Calculated properties

At the revTPSS level, Ni₂GaAl in P4/mmm shows a calculated energy gap of 0.0 eV.
At the PBEsol level, La₇YSe₁₂ in C2 shows a speed of sound (shear waves, polycrystal) of 1.896 km/s and a Debye characteristic temperature from elastic data of 196.0 K.
At the PBEsol level, Fr₂PI₃Br₂ in Cm (remark: doubtful) shows an electron effective mass of 0.59 mₑ.
At the r²SCAN level, YHf₂NbO₈ in I-4 (at the lattice parameters of ScHf₂NbO₈) shows a calculated energy gap of 3.9 eV.
According to HSE06, YAgCu in I4mm has a lowest q = 0 optical phonon frequency ν_opt (minus sign if imaginary) of 109.1 1/cm.
At the r²SCAN level, Na₂CdZnP₂ in P-6m2 shows a calculated lowest direct band-gap energy E_dir of 0.737 eV.
At the HSE06 level, CdZnO₂ in I-42d shows a calculated energy gap of 1.5 eV.
According to rSCAN, K₅PS in P4/mmm has a calculated lowest direct band-gap energy E_dir of 0.998 eV.
According to PBEsol, SbSeO in I4/mmm (on the lattice of SbSO) has a lowest q = 0 optical phonon frequency ν_opt (minus sign if imaginary) of 39.44 1/cm.
At the vdW-DF3-opt1 level, Li₂O in Pnma ((001)-plane biaxial strain: +2.4%) shows a calculated lowest direct band-gap energy E_dir of 5.548 eV.
At the PBEsol level, VFeSb in P6₃/mmc (uniaxial [1-100] strain of -1.5%) (remark: doubtful) shows a magnetization M of 0.2 μB per atom.
At the PBEsol+D3 level, AsTe₂ in C2/m (remark: doubtful: it includes the strain energy of another functional's geometry) shows an E_f of 0.1 eV per atom.
At the r²SCAN level, Tl₂PbI₄ in C2/m shows a lowest q = 0 optical phonon frequency ν_opt (minus sign if imaginary) of 20.82 1/cm.
According to HSE06, SrB₂SiO₆ in R-3 (at the lattice parameters of CaB₂SiO₆) has a lowest q = 0 optical phonon frequency ν_opt (minus sign if imaginary) of 162.9 1/cm.
At the SevenNet-l3i5 (machine-learned potential) level, Sc2HfGa in P4/mmm shows a lowest q = 0 optical phonon frequency ν_opt (minus sign if imaginary) of 68.46 1/cm.
According to SOGGA, rutile SnO₂ in P4₂/mnm (strained +4.5% in shear between [001] and [110]) has a strain energy per atom of 6.873 meV per atom and a shearing stress of 4.022 GPa.
According to SCAN+rVV10, ZrRuAl in P-62m has a N(E) within ~0.2 eV of EF of 0.684 states/eV per atom.
At the optB88-vdW level, YSi₂ in P6/mmm shows a N(E) within ~0.2 eV of EF of 0.592 states/eV per atom and a ⟨vF⟩ of 6.883 10⁵ m/s.
At the PBEsol level, Y3In3Bi2O14 in C2 shows an E_f of -2.0 eV per atom.
At the PBEsol level, Ti₂AlN MAX phase ((0001) in-plane biaxial strain of +1%, no out-of-plane cell relaxation) shows a N(E) within ~0.2 eV of EF of 0.472 states/eV per atom, a strain energy per atom of 3.115 meV per atom and an avg. in-plane stress (+ = tension) of 3.854 GPa.
At the MACE-MPA-0 (machine-learned potential) level, chalcopyrite AgFeSe₂ in I-42d shows a lowest q = 0 optical phonon frequency ν_opt (minus sign if imaginary) of 20.63 1/cm.
At the GFN1-xTB (tight binding) level, 2H-SiC in P6₃mc (uniaxial [0001] strain of -4.5%) shows a mean atomic volume of 11 Å³/atom. When unstrained SiC (P63mc) is measured, the volume is 10.34 Å³/atom (diffraction).
According to r²SCAN+rVV10, Fe2CoSi in C2/m has a calculated energy gap of 0.0 eV.
At the MACE-MPA-0 (machine-learned potential) level, K₃AlGa₂O₆ in C2/m shows a lowest q = 0 optical phonon frequency ν_opt (minus sign if imaginary) of 119.6 1/cm.
At the HSE06 level, ScGa₂Al₂N₅ in R3m ((0001)-plane biaxial strain: +0.5%) shows a calculated energy gap of 3.7 eV.
According to MACE-MPA-0 (machine-learned potential), ReNiB₂ in Amm2 (remark: doubtful: it relaxed to a cell whose proportions differ from the given one's by over 8%) has a lowest q = 0 optical phonon frequency ν_opt (minus sign if imaginary) of 103.4 1/cm.
According to MACE-MPA-0 (machine-learned potential), Sr₂Ru₄Si₃Ge in Amm2 (under 2.5 GPa) has a lowest q = 0 optical phonon frequency ν_opt (minus sign if imaginary) of 100.7 1/cm.
At the r²SCAN+D3(BJ) level, Mo₃S₃Se₂Te in Cm ((001)-plane biaxial strain: -1.5%) shows a calculated energy gap of 1.0 eV.
According to r²SCAN, In₃AlSe₆ in R3 (remark: without LO-TO splitting) has a highest-frequency Γ mode without LO–TO splitting of 253 1/cm.
According to HSE03, Rh4NiRuAl6 in I4/mmm has a N(E) within ~0.4 eV of EF of 0.235 states/eV per atom.
According to PBEsol, CdBe4S2Se3 in Imm2 (+1.5% uniaxial strain along [010]) has a strain energy per atom of 1.397 meV per atom and an axial stress under uniaxial loading (tensile positive) of 1.681 GPa.
According to HSE06, MgCdSTe in Pmm2 (-1.5% biaxial strain in the (001) plane) has a calculated energy gap of 1.8 eV.